Computed values

| Formula | Symmetry | Case | Functional | Result | expt. |
|---|---|---|---|---|---|
| hcp magnesium | P6<sub>3</sub>/mmc | - | PET-MAD-S 1.6 (machine-learned potential) | cell volume per atom 22.8 A^3/atom | volume = 23.24 Å³/atom (diffraction) |
| ordered Mg<sub>0.5</sub>Hg<sub>0.5</sub>Se | P-4m2 | - | LDA | enthalpy of formation -0.67 eV/atom | - |
| MgSiN2 | R3m | +3% biaxial strain in the (0001) plane, other dimensions held | SevenNet-0 (machine-learned potential) | total energy per atom referenced to zero strain 21.94 meV per atom; mean in-plane normal stress in the tension-positive convention 10.01 GPa | - |
| double perovskite MgBa<sub>2</sub>TeO<sub>6</sub> | - | in the unit cell of MgPb<sub>2</sub>TeO<sub>6</sub> | LAK | calculated smallest valence-to-conduction band gap at the same k-point 3.403 eV | - |
| MoCo<sub>2</sub> | P6<sub>3</sub>/mmc | in the unit cell of TaCo<sub>2</sub> | WC | magnetic moment per atom 0.58 μB/atom | - |
| Ti<sub>2</sub>TaCo<sub>3</sub> | P4/mmm | - | PBEsol | cell volume per atom 12.9 A^3/atom | - |
| alpha-lithium aluminate | - | -1% (0001) biaxial strain | WC | cell volume per atom 8.0 A^3/atom | unstrained LiAlO2 (P41212): volume = 10.43 Å³/atom (345 K, diffraction) |
| InLiMoO<sub>4</sub> | Cm | - | PBE | cell volume per atom 19.6 A^3/atom | - |